Calculated properties

We ran vdW-DF2 on the (110) β-NiMn surface (10.1 Å thick film) and found that its WF is 4.42 eV.

We ran DFT-PBEsol on a neutral B-on-As antisite (site 1 of 4) in Ga5BAs6 in Pmm2 (24-atom cell, from the pure elements) (remark: doubtful) and found that its defect formation energy is 2.37 eV.

We ran DFT-PBEsol on the (11-20) NiFe surface in R-3m, No. 166 (7.4 Å thick film) and found that its density of states within about 0.2 eV of the Fermi energy is 1.049 states/eV per atom, its spin polarization P close to the Fermi level is -65.21 % and its max. atomic spin moment m_s is 2.886 μ_B.

We ran PET-OMat-S (machine-learned potential) on Mn in Fm-3m, No. 225 and found that its mean atomic volume is 11.2 Å³/atom. Experimentally, Mn (I-43m) has a volume of 12.20 Å³/atom (diffraction).

We ran DFT-PBEsol on the (001) CoNiAl₂ surface in P2₁, No. 4 (4.6 Å thick film) and found that its WF is 4.41 eV.

When a neutral aluminum-site vacancy (VAl) in ordered Ga₀.₂₅Al₀.₇₅N in P-43m, No. 215 (32-atom simulation cell) is calculated with PBE+rVV10L, the total spin moment per cell is 3 μ_B and the max. atomic spin moment m_s is 0.424 μ_B.

When substitutional aluminum on the germanium site (AlGe) in ordered Ge₀.₅SiSn₀.₅C in P3m1, No. 156 (1 out of 4) is calculated with DFT-PBEsol (remark: doubtful: it includes the strain energy of another functional's geometry), the substitution energy E_sub is 0.32 eV.

We ran DFT-PBE on FeTaN₂ in P-6m2, No. 187 and found that its lattice parameter a is 2.942 Å, its c-axis lattice parameter is 5.488 Å, its density is 10.69 g cm⁻³, its ⟨d_NN⟩ is 2.173 Å and its shortest interatomic distance d_min is 2.162 Å.

When substitutional cadmium on the aluminum site (CdAl) in cubic AlSb (1 out of 27) is calculated with DFT-PBEsol, the lattice parameter a is 6.178 Å, the average bond length at the dopant site (4 nearest neighbors) is 2.752 Å and the relative change in volume per atom is 0.422 %.

We ran DFT-PBE on ordered Ge₁.₅Sn₁.₅N₄ in R-3m, No. 166 and found that its Voigt–Reuss–Hill shear modulus is 108.6 GPa, its polycrystalline Young's modulus (Hill) is 271.3 GPa, its c11 is 352.4 GPa, its c12 is 108.0 GPa, its c13 is 75.44 GPa and its c33 is 397.0 GPa.

We ran DFT-r2SCAN on the (110) YCu surface in Pm-3m, No. 221 (7.3 Å thick film) and found that its density of states within about 0.2 eV of the Fermi energy is 0.782 states/eV per atom.

When ordered Cs₀.₅Rb₀.₅Na₂BO₃ in Pmm2, No. 25 is calculated with DFT-r2SCAN (remark: doubtful: it includes the strain energy of another functional's geometry), the heat of formation is -2.16 eV atom⁻¹.

When a (001) slab of OsSe₂ (approximately 9 Å thick, with Te on the outermost Se sites) is calculated with optB88-vdW, the E_vac − E_CBM is 4.55 eV.

We ran PW91 on Ba₃SrTa₂O₉ in P-3m1, No. 164 and found that its heat of formation is -3.10 eV atom⁻¹.

When the (0001) surface of TiW4 in R-3m (9.2 Å film) is calculated with DFT-PBEsol, the density of states within about 0.2 eV of the Fermi energy is 0.809 states/eV per atom.

When a freestanding sheet of PtPdS₄ in P2/m, No. 10 (2-layer) is calculated with PBE+D3(BJ), the E_vac − E_CBM is 5.28 eV.

We ran PBE+D3(BJ) on a freestanding sheet of HfNBr in Pmmn, No. 59 (1-layer) and found that its E_vac − E_VBM is 6.09 eV.

We ran DFT (LDA) on the (11-20) Ti₂C surface in R-3m, No. 166 (7.6 Å thick film) (remark: doubtful: it includes the strain energy of another functional's geometry) and found that its surface energy γ is 3.30 J m⁻².

We ran DFT-r2SCAN on the (110) CoAl₇ surface in P2/m, No. 10 (9.6 Å thick film) (remark: doubtful: it includes the strain energy of another functional's geometry) and found that its surface energy γ is 0.73 J m⁻².

When substitutional germanium on the indium site (GeIn) (4-fold site) in Ca₂In₂O₅ in Ima2, No. 46 (1 out of 8) is calculated with DFT-r2SCAN, the substitution energy E_sub is 0.61 eV.

We ran DFT-PBEsol on a (10-10) slab of K₂RhF₆ (approximately 10 Å thick, with Na on the outermost K sites) and found that its magnetization M is 0.11 μB per atom.

We ran PBE+D3(BJ) on a neutral In vacancy (site 1 of 4) in In4Se3S in P3m1 (32-atom cell) and found that its calculated max. energy gap near E_F is 0.222 eV and its calculated ε(lowest unoccupied) − ε(highest occupied) is 0.000 eV.

When a neutral arsenic-site vacancy (VAs) in ordered InSb₀.₅As₀.₅ in P-4m2, No. 115 (32-atom simulation cell) is calculated with DFT-PBE, the average outward movement of the atoms coordinating the defect site is 0.052 Å and the largest host-atom relaxation distance is 0.622 Å.

When a neutral tantalum-site vacancy (VTa) in ordered Ta₀.₅Nb₀.₅N in P-6m2, No. 187 (pure-element reservoirs, 36-atom supercell) is calculated with MACE-MPA-0 (machine-learned potential), the defect formation energy is 2.30 eV.

We ran DFT (LDA) on substitutional antimony on the silicon site (Sb_Si) (site 2 of 3) in V₂Si₃C₅ in P3m1, No. 156 (1 out of 12) (remark: doubtful: it includes the strain energy of another functional's geometry) and found that its substitution energy E_sub is 3.47 eV.

When the (11-20) Si₂CGe surface in P3m1, No. 156 (7.0 Å thick film) is calculated with DFT-PBE, the ⟨d_NN⟩ is 2.052 Å, the film thickness t from the outermost nuclear positions is 6.997 Å and the shortest interatomic distance d_min is 1.791 Å.

When a neutral In-on-Ti antisite in Ti2InN in P63/mmc (32-atom cell, from the pure elements) is calculated with DFT (LDA), the defect formation energy is 4.07 eV.

When Pb₄SnSe₅ in R-3m, No. 166 is calculated with DFT-PBEsol, the heat of formation is -0.52 eV atom⁻¹.

When a freestanding sheet of GeBiSbSe₄ is calculated with LAK (remark: doubtful), the E_vac − E_CBM is 4.66 eV.

When a neutral germanium-site vacancy (VGe) (site 1 of 2) in ordered Ge₀.₃₇₅Si₀.₆₂₅ in Amm2, No. 38 (32-atom simulation cell) is calculated with GFN1-xTB (tight binding), the calculated ε(lowest unoccupied) − ε(highest occupied) is 0.000 eV.

When CoAl2 in P-3m1 is calculated with rSCAN, the density of states within about 0.4 eV of the Fermi energy is 0.475 states/eV per atom, the spin polarization P close to the Fermi level is -25.30 % and the max. atomic spin moment m_s is 0.947 μ_B.

When the (11-20) rhombohedral Bi surface in R-3m, No. 166 (9.2 Å thick film) is calculated with DFT-PBE (remark: doubtful), the density of states within about 0.2 eV of the Fermi energy is 0.223 states/eV per atom.